Computed values

rhombohedral ordered In0.25Ga0.75P0.25Sb0.75 [No. 160] was studied in PW91, where its density of states within about 0.4 eV of the Fermi level equals 0.059 states/eV per atom. A sheet of 3R-MoS2 [R3m] (5 layers) was studied in LDA, where its computed band gap equals 0.71 eV. an orthorhombic WHfO4(100) slab [No. 31] (slab thickness = 7.6 Å) was studied in PBE, where its work function equals 2.90 eV. A nanosheet of hexagonal aluminum nitride [No. 187] (1L nanosheet) was studied in HSE06@PBE, where its computed smallest direct gap equals 4.876 eV. Experiment gives AlN (F-43m) a smallest direct gap of 5.93 eV (film, spectroscopic ellipsometry). Within PBEsol, trigonal sodium tellurite [No. 150] is found to have a hole mass (harmonic mean over directions) of 3.748 m_e. Within PBE, cubic ordered Cs0.5Rb0.5CdF3 [No. 225] is found to have a mean electron mass of 0.42 electron masses. Within MACE-MPA-0+D3(BJ) (machine-learned potential), LaScAl2O6 [Imm2] is found to have a volume of 10.3 Å³ per atom. Within PET-MAD-S 1.6 (machine-learned potential), rhombohedral TaGe2Sb [No. 160] is found to have a volume of 20.9 Å³ per atom. Within r2SCAN, C14 Laves phase ZrRe2 is found to have a density of states within about 0.4 eV of the Fermi level of 0.862 states/eV per atom. orthorhombic dicobalt phosphide was studied in PBE (remark: doubtful: it includes the strain energy of another functional's geometry), where its energy of formation equals -0.49 eV per atom. When it is measured, the formation enthalpy is -0.65 eV/atom (298 K). monoclinic AlCu [No. 12] was studied in PBEsol, where its density of states within about 0.2 eV of the Fermi level equals 0.338 states/eV per atom. Within LAK, the neutral As vacancy (next to 6 Ag and 3 Ca) in trigonal CaAgAs [No. 157] (27 atoms/cell) (remark: doubtful) is found to have a net spin moment of the cell of 0.111 μB and a largest spin moment on one atom of 0.003 μB.